DFT results

According to Boltzmann equation in the hybrid HSE06, AlSi2C2N in P6_3mc (temperature: 300) has an orientation-averaged phonon thermal conductivity at 300 K calculated with the HSE06 hybrid functional of 300.8 W/(m·K), a LTC in the most thermally resistive direction at 300 K from the phonon Boltzmann equation at the HSE06 level of 206.86 W/(m·K), a κ_ph anisotropy ratio (max/min, 300 K, HSE06-BTE) of 1.68, a HSE06-BTE average phonon linewidth normalized by frequency at 300 K of 0.16 % and a wave-like tunneling fraction of κ_L at 300 K from the Boltzmann transport equation with HSE06 of 0.05 %.
At the Boltzmann equation in the hybrid HSE06 level, Be5Si2N6 in Pmma (temperature: 300) shows an orientation-averaged phonon thermal conductivity at 300 K calculated with the HSE06 hybrid functional of 86.7 W/(m·K), a LTC in the most thermally resistive direction at 300 K from the phonon Boltzmann equation at the HSE06 level of 62.32 W/(m·K), a κ_ph anisotropy ratio (max/min, 300 K, HSE06-BTE) of 2.03, a HSE06-BTE average phonon linewidth normalized by frequency at 300 K of 0.38 % and a wave-like tunneling fraction of κ_L at 300 K from the Boltzmann transport equation with HSE06 of 0.89 %.
At the Boltzmann equation in the hybrid HSE06 level, hexagonal gallium monophosphide (temperature: 300) shows an orientation-averaged phonon thermal conductivity at 300 K calculated with the HSE06 hybrid functional of 114.2 W/(m·K), a LTC in the most thermally resistive direction at 300 K from the phonon Boltzmann equation at the HSE06 level of 109.38 W/(m·K), a κ_ph anisotropy ratio (max/min, 300 K, HSE06-BTE) of 1.07, a HSE06-BTE average phonon linewidth normalized by frequency at 300 K of 0.54 % and a wave-like tunneling fraction of κ_L at 300 K from the Boltzmann transport equation with HSE06 of 0.04 %. Experimentally, GaP (F-43m) has a thermal conductivity of 100 W/(m K) (300 K).
According to Boltzmann equation in the hybrid HSE06, Cu2Ta4O11 in C2/c (temperature: 300) has an orientation-averaged phonon thermal conductivity at 300 K calculated with the HSE06 hybrid functional of 2.69 W/(m·K), a mode-averaged phonon linewidth normalized by frequency at 300 K with the HSE06 hybrid functional of 2.9 % and a wave-like tunneling fraction of κ_L at 300 K from the Boltzmann transport equation with HSE06 of 24.54 %.
At the Boltzmann equation in the hybrid HSE06 level, BeAl2SiN4 in I-42m (temperature: 300) shows an orientation-averaged phonon thermal conductivity at 300 K calculated with the HSE06 hybrid functional of 114.2 W/(m·K), a LTC in the most thermally resistive direction at 300 K from the phonon Boltzmann equation at the HSE06 level of 107.87 W/(m·K), a κ_ph anisotropy ratio (max/min, 300 K, HSE06-BTE) of 1.18, a HSE06-BTE average phonon linewidth normalized by frequency at 300 K of 0.24 % and a wave-like tunneling fraction of κ_L at 300 K from the Boltzmann transport equation with HSE06 of 0.24 %.
At the Boltzmann equation in the hybrid HSE06 level, RaSnF6 in R-3 (temperature: 300) shows an orientation-averaged phonon thermal conductivity at 300 K calculated with the HSE06 hybrid functional of 1.08 W/(m·K), a LTC in the most thermally resistive direction at 300 K from the phonon Boltzmann equation at the HSE06 level of 1.03 W/(m·K), a κ_ph anisotropy ratio (max/min, 300 K, HSE06-BTE) of 1.15, a HSE06-BTE average phonon linewidth normalized by frequency at 300 K of 6.23 % and a wave-like tunneling fraction of κ_L at 300 K from the Boltzmann transport equation with HSE06 of 21.39 %.
According to Boltzmann equation in the hybrid HSE06, TlNpO4 in P2_1/c (temperature: 300) has an orientation-averaged phonon thermal conductivity at 300 K calculated with the HSE06 hybrid functional of 0.81 W/(m·K), a LTC in the most thermally resistive direction at 300 K from the phonon Boltzmann equation at the HSE06 level of 0.32 W/(m·K), a κ_ph anisotropy ratio (max/min, 300 K, HSE06-BTE) of 3.27, a HSE06-BTE average phonon linewidth normalized by frequency at 300 K of 6.59 % and a wave-like tunneling fraction of κ_L at 300 K from the Boltzmann transport equation with HSE06 of 29.60 %.
According to Boltzmann equation in the hybrid HSE06, CuZn4O5 in I-4 (temperature: 300) (remark: without scattering by spins) has an orientation-averaged phonon thermal conductivity at 300 K calculated with the HSE06 hybrid functional of 6.2 W/(m·K), a LTC in the most thermally resistive direction at 300 K from the phonon Boltzmann equation at the HSE06 level of 6.00 W/(m·K) and a κ_ph anisotropy ratio (max/min, 300 K, HSE06-BTE) of 1.04.
At the Boltzmann equation in the hybrid HSE06 level, AuIrS2 in R-3m (temperature: 300) shows an orientation-averaged phonon thermal conductivity at 300 K calculated with the HSE06 hybrid functional of 54.1 W/(m·K), a LTC in the most thermally resistive direction at 300 K from the phonon Boltzmann equation at the HSE06 level of 51.92 W/(m·K), a κ_ph anisotropy ratio (max/min, 300 K, HSE06-BTE) of 1.06, a HSE06-BTE average phonon linewidth normalized by frequency at 300 K of 0.30 % and a wave-like tunneling fraction of κ_L at 300 K from the Boltzmann transport equation with HSE06 of 0.00 %.
At the Boltzmann equation in the hybrid HSE06 level, Ca3V2O8 in C2/c (temperature: 300) shows an orientation-averaged phonon thermal conductivity at 300 K calculated with the HSE06 hybrid functional of 1.76 W/(m·K), a LTC in the most thermally resistive direction at 300 K from the phonon Boltzmann equation at the HSE06 level of 1.66 W/(m·K), a κ_ph anisotropy ratio (max/min, 300 K, HSE06-BTE) of 1.17, a HSE06-BTE average phonon linewidth normalized by frequency at 300 K of 4.82 % and a wave-like tunneling fraction of κ_L at 300 K from the Boltzmann transport equation with HSE06 of 42.52 %. When Ca3V2O8 (R3c) is measured, the thermal conductivity is 0.014 W/(cm K) (single crystal).
According to Boltzmann equation in the hybrid HSE06, BCT-zinc monoxide (temperature: 300) has an orientation-averaged phonon thermal conductivity at 300 K calculated with the HSE06 hybrid functional of 32.9 W/(m·K), a LTC in the most thermally resistive direction at 300 K from the phonon Boltzmann equation at the HSE06 level of 30.95 W/(m·K), a κ_ph anisotropy ratio (max/min, 300 K, HSE06-BTE) of 1.19, a HSE06-BTE average phonon linewidth normalized by frequency at 300 K of 1.46 % and a wave-like tunneling fraction of κ_L at 300 K from the Boltzmann transport equation with HSE06 of 0.59 %. In experiments on ZnO (hexagonal, P63mc), the thermal conductivity is 54 W/(m K) (300 K, mean over crystal axes).
According to Boltzmann equation in the hybrid HSE06, TbCu3FeTi3O12 in R-3 (temperature: 300) (remark: without scattering by spins) has an orientation-averaged phonon thermal conductivity at 300 K calculated with the HSE06 hybrid functional of 3.64 W/(m·K), a LTC in the most thermally resistive direction at 300 K from the phonon Boltzmann equation at the HSE06 level of 3.43 W/(m·K) and a κ_ph anisotropy ratio (max/min, 300 K, HSE06-BTE) of 1.09.
At the Boltzmann equation in the hybrid HSE06 level, BePtS2 in P-4m2 (temperature: 300) shows an orientation-averaged phonon thermal conductivity at 300 K calculated with the HSE06 hybrid functional of 52.9 W/(m·K), a LTC in the most thermally resistive direction at 300 K from the phonon Boltzmann equation at the HSE06 level of 19.44 W/(m·K), a κ_ph anisotropy ratio (max/min, 300 K, HSE06-BTE) of 3.58, a HSE06-BTE average phonon linewidth normalized by frequency at 300 K of 0.30 % and a wave-like tunneling fraction of κ_L at 300 K from the Boltzmann transport equation with HSE06 of 0.00 %.
At the Boltzmann equation in the hybrid HSE06 level, Cs4Sr4(AsO3)3(BO3) in R3 (temperature: 300) shows an orientation-averaged phonon thermal conductivity at 300 K calculated with the HSE06 hybrid functional of 0.51 W/(m·K), a LTC in the most thermally resistive direction at 300 K from the phonon Boltzmann equation at the HSE06 level of 0.48 W/(m·K), a κ_ph anisotropy ratio (max/min, 300 K, HSE06-BTE) of 1.08, a HSE06-BTE average phonon linewidth normalized by frequency at 300 K of 6.63 % and a wave-like tunneling fraction of κ_L at 300 K from the Boltzmann transport equation with HSE06 of 47.45 %.
According to Boltzmann equation in the hybrid HSE06, Cs3GaO3 in P2_1/c (temperature: 300) has an orientation-averaged phonon thermal conductivity at 300 K calculated with the HSE06 hybrid functional of 0.50 W/(m·K), a LTC in the most thermally resistive direction at 300 K from the phonon Boltzmann equation at the HSE06 level of 0.42 W/(m·K), a κ_ph anisotropy ratio (max/min, 300 K, HSE06-BTE) of 1.48, a HSE06-BTE average phonon linewidth normalized by frequency at 300 K of 6.99 % and a wave-like tunneling fraction of κ_L at 300 K from the Boltzmann transport equation with HSE06 of 44.27 %.
At the Boltzmann equation in the hybrid HSE06 level, BaTcO3 in Pm-3m (temperature: 300) (remark: without scattering by spins) shows an orientation-averaged phonon thermal conductivity at 300 K calculated with the HSE06 hybrid functional of 12.2 W/(m·K), a LTC in the most thermally resistive direction at 300 K from the phonon Boltzmann equation at the HSE06 level of 12.22 W/(m·K) and a κ_ph anisotropy ratio (max/min, 300 K, HSE06-BTE) of 1.00.
At the Boltzmann equation in the hybrid HSE06 level, InAlF6 in P312 (temperature: 300) shows an orientation-averaged phonon thermal conductivity at 300 K calculated with the HSE06 hybrid functional of 10.0 W/(m·K), a LTC in the most thermally resistive direction at 300 K from the phonon Boltzmann equation at the HSE06 level of 8.04 W/(m·K), a κ_ph anisotropy ratio (max/min, 300 K, HSE06-BTE) of 1.73, a HSE06-BTE average phonon linewidth normalized by frequency at 300 K of 1.89 % and a wave-like tunneling fraction of κ_L at 300 K from the Boltzmann transport equation with HSE06 of 2.46 %.
At the Boltzmann equation in the hybrid HSE06 level, 4H-zinc monosulfide (temperature: 300) shows an orientation-averaged phonon thermal conductivity at 300 K calculated with the HSE06 hybrid functional of 30.7 W/(m·K), a LTC in the most thermally resistive direction at 300 K from the phonon Boltzmann equation at the HSE06 level of 29.82 W/(m·K), a κ_ph anisotropy ratio (max/min, 300 K, HSE06-BTE) of 1.04, a HSE06-BTE average phonon linewidth normalized by frequency at 300 K of 1.91 % and a wave-like tunneling fraction of κ_L at 300 K from the Boltzmann transport equation with HSE06 of 0.55 %. Experimentally, ZnS (zincblende, F-43m) has a thermal conductivity of 26.4 W/(m K) (273 K, mineral).
According to Boltzmann equation in the hybrid HSE06, chalcopyrite zinc germanium diarsenide (temperature: 300) has an orientation-averaged phonon thermal conductivity at 300 K calculated with the HSE06 hybrid functional of 19.4 W/(m·K), a LTC in the most thermally resistive direction at 300 K from the phonon Boltzmann equation at the HSE06 level of 19.02 W/(m·K), a κ_ph anisotropy ratio (max/min, 300 K, HSE06-BTE) of 1.05, a HSE06-BTE average phonon linewidth normalized by frequency at 300 K of 0.68 % and a wave-like tunneling fraction of κ_L at 300 K from the Boltzmann transport equation with HSE06 of 1.25 %. In experiments on ZnGeAs2 (I-42d), the thermal conductivity is 0.11 W/(cm K) (300 K).
At the Boltzmann equation in the hybrid HSE06 level, ullmannite-type IrSbS (temperature: 300) shows an orientation-averaged phonon thermal conductivity at 300 K calculated with the HSE06 hybrid functional of 30.5 W/(m·K), a LTC in the most thermally resistive direction at 300 K from the phonon Boltzmann equation at the HSE06 level of 30.51 W/(m·K), a κ_ph anisotropy ratio (max/min, 300 K, HSE06-BTE) of 1.00, a HSE06-BTE average phonon linewidth normalized by frequency at 300 K of 0.20 % and a wave-like tunneling fraction of κ_L at 300 K from the Boltzmann transport equation with HSE06 of 0.17 %.
At the Boltzmann equation in the hybrid HSE06 level, SnSi2N2 in Cmc2_1 (temperature: 300) shows an orientation-averaged phonon thermal conductivity at 300 K calculated with the HSE06 hybrid functional of 47.3 W/(m·K), a LTC in the most thermally resistive direction at 300 K from the phonon Boltzmann equation at the HSE06 level of 35.53 W/(m·K), a κ_ph anisotropy ratio (max/min, 300 K, HSE06-BTE) of 1.73, a HSE06-BTE average phonon linewidth normalized by frequency at 300 K of 0.30 % and a wave-like tunneling fraction of κ_L at 300 K from the Boltzmann transport equation with HSE06 of 0.00 %.
According to Boltzmann equation in the hybrid HSE06, zircon-type ZrSiO4 (temperature: 300) has an orientation-averaged phonon thermal conductivity at 300 K calculated with the HSE06 hybrid functional of 20.9 W/(m·K), a LTC in the most thermally resistive direction at 300 K from the phonon Boltzmann equation at the HSE06 level of 19.43 W/(m·K), a κ_ph anisotropy ratio (max/min, 300 K, HSE06-BTE) of 1.22, a HSE06-BTE average phonon linewidth normalized by frequency at 300 K of 0.90 % and a wave-like tunneling fraction of κ_L at 300 K from the Boltzmann transport equation with HSE06 of 2.00 %. In experiments on ZrSiO4 (I41/amd), the thermal conductivity is 5.02 W/(m K) (zircon, ceramic, 298 K).
At the Boltzmann equation in the hybrid HSE06 level, PaBO4 in I4_1/amd (temperature: 300) shows an orientation-averaged phonon thermal conductivity at 300 K calculated with the HSE06 hybrid functional of 11.6 W/(m·K), a LTC in the most thermally resistive direction at 300 K from the phonon Boltzmann equation at the HSE06 level of 10.17 W/(m·K), a κ_ph anisotropy ratio (max/min, 300 K, HSE06-BTE) of 1.42, a HSE06-BTE average phonon linewidth normalized by frequency at 300 K of 1.18 % and a wave-like tunneling fraction of κ_L at 300 K from the Boltzmann transport equation with HSE06 of 3.10 %.
At the Boltzmann equation in the hybrid HSE06 level, YAlTeO6 in P312 (temperature: 300) shows an orientation-averaged phonon thermal conductivity at 300 K calculated with the HSE06 hybrid functional of 12.7 W/(m·K), a LTC in the most thermally resistive direction at 300 K from the phonon Boltzmann equation at the HSE06 level of 10.51 W/(m·K), a κ_ph anisotropy ratio (max/min, 300 K, HSE06-BTE) of 1.31, a HSE06-BTE average phonon linewidth normalized by frequency at 300 K of 0.91 % and a wave-like tunneling fraction of κ_L at 300 K from the Boltzmann transport equation with HSE06 of 1.43 %.